Formula	Symmetry	System	Functional	Theoretical band gap [eV]	experiment
tetragonal TaPt	P4/mmm, No. 123	-	HSE12s	0.00	TaPt (phase not stated): band gap = 0 eV (a metal, no gap)
rhombohedral Lu2IrNi3	R-3m, No. 166	-	LAK	0.00	-
YIr	P63/mmc	on the lattice of LaIr	HSE06	0.00	-
tetragonal In3GaAs4	P-4m2, No. 115	-0.75% biaxial strain in the (110) plane	BEEF-vdW	0.00	unstrained In3GaAs4 (alloy, F-43m): band gap = 0.57 eV (13 K, photoluminescence)
monoclinic Hg2Zn2STe3	Pm, No. 6	at 2 GPa	HSE06	0.38	-
orthorhombic NiAg5	Cmmm, No. 65	-	TM	0.00	-
rhombohedral RbCd4P2Sb	R-3m, No. 166	-	HSEsol+SOC	0.00	-
rhombohedral ScInN2	R3m, No. 160	-0.5% biaxial strain in the (0001) plane	LDA	1.52	-